Computed values

At the PBEsol level, MgZnTe2 (P-4m2) shows a calculated energy band gap of 1.53 eV.
According to r2SCAN, BaMgPdCd (R3m) (remark: without LO-TO splitting) has a highest optical phonon frequency at Γ of 249 1/cm.
According to PBEsol, Mg2La2Ag3AuAl2 (C2) (remark: without LO-TO splitting) has a highest optical phonon frequency at Γ of 283 1/cm.
According to r2SCAN, LaYV2O8 (I-4m2) (at 3 GPa) has a ΔV/V_0 of -2.265 %.
At the PET-OMat-S (machine-learned potential) level, ScTiMn4 (F-43m) (-1% biaxial strain in the (111) plane) shows a strain energy of 1.454 meV/atom and a mean in-plane stress σ_∥ (positive = tensile) of -1.883 GPa.
According to HSE06, Zr2Nb2CoIrSi4 (C222) (remark: doubtful) has a ΔH_f of -0.59 eV atom⁻¹.
According to PBEsol, In5AlN3P3 (P3m1) has a lowest zone-centre optic mode frequency (negative when imaginary) of 32.97 1/cm.
At the MACE-MPA-0 (machine-learned potential) level, SiCN2 (Pmn2_1) (+2% biaxial strain in the (001) plane) shows a strain energy of 9.319 meV/atom and a mean in-plane stress σ_∥ (positive = tensile) of 7.813 GPa.
At the r2SCAN+rVV10 level, Fr2MnCdBrCl5 (Cm) shows a mean atomic volume of 30.1 Å3/atom.
At the HSE06 level, ZrGeO4 (Cmmm) (at 4 GPa) shows a cell length a of 6.466 Å, a b lattice parameter of 6.620 Å, a cell parameter along the c axis of 3.047 Å, a density of 5.802 g/cm³, an average nearest-neighbor distance of 1.921 Å and a shortest Ge–neighbor distance in the first coordination shell of 1.862 Å.
At the HSE06 level, BaZnOS (P3m1) shows a mean atomic volume of 21.5 Å3/atom. When BaZnOS (Cmcm) is measured, the volume is 19.47 Å³/atom (240 K, diffraction).
According to HSE06, CdY2PbO6 (R3) (on the lattice of CdBi2PbO6) has a calculated energy band gap of 2.62 eV.